Computed values

When rock-salt LiBr [Fm-3m] is calculated with BLYP, the single-crystal elastic constant C33 is 31.3 GPa, the single-crystal elastic constant C44 is 18.5 GPa and the single-crystal elastic constant C66 is 18.5 GPa. Measurements on it find a C44 of 19.1 GPa (rock salt, single crystal).
We ran MS2 on chalcopyrite ZnSnP₂ [I4̄2d] and found that its single-crystal elastic constant C33 is 111 GPa, its single-crystal elastic constant C44 is 53.9 GPa and its single-crystal elastic constant C66 is 53.6 GPa.
We ran SCAN on cubic CdS [F4̄3m] and found that its single-crystal elastic constant C33 is 74.2 GPa, its single-crystal elastic constant C44 is 26.8 GPa and its single-crystal elastic constant C66 is 26.8 GPa.
When gillespite I (BaFeSi₄O₁₀) is calculated with HSEsol, the single-crystal elastic constant C33 is 97.4 GPa, the single-crystal elastic constant C44 is 19.2 GPa and the single-crystal elastic constant C66 is 48.4 GPa.
We ran BLYP on ZnAl₂O₄ spinel [Fd3̄m] and found that its single-crystal elastic constant C33 is 266 GPa, its single-crystal elastic constant C44 is 138 GPa and its single-crystal elastic constant C66 is 138 GPa. In experiments on it, the C44 is 139 GPa (spinel, single crystal, 298 K, Brillouin scattering).
When EuPO4 [P21/c] is calculated with B3LYP, the single-crystal elastic constant C33 is 169 GPa, the single-crystal elastic constant C44 is 56.8 GPa and the single-crystal elastic constant C66 is 52.4 GPa.
When rock-salt NaBr is calculated with LAK, the single-crystal elastic constant C33 is 51.7 GPa, the single-crystal elastic constant C44 is 12.5 GPa and the single-crystal elastic constant C66 is 12.5 GPa. Measurements on it find a C44 of 9.9 GPa (295 K).
We ran PBE0 on matlockite-type BaClF [P4/nmm] and found that its single-crystal elastic constant C33 is 61.4 GPa, its single-crystal elastic constant C44 is 19.7 GPa and its single-crystal elastic constant C66 is 21.9 GPa. In the lab, it shows a C33 of 65.6 GPa (sound velocities), a C44 of 20.4 GPa (sound velocities) and a C66 of 23.8 GPa (sound velocities).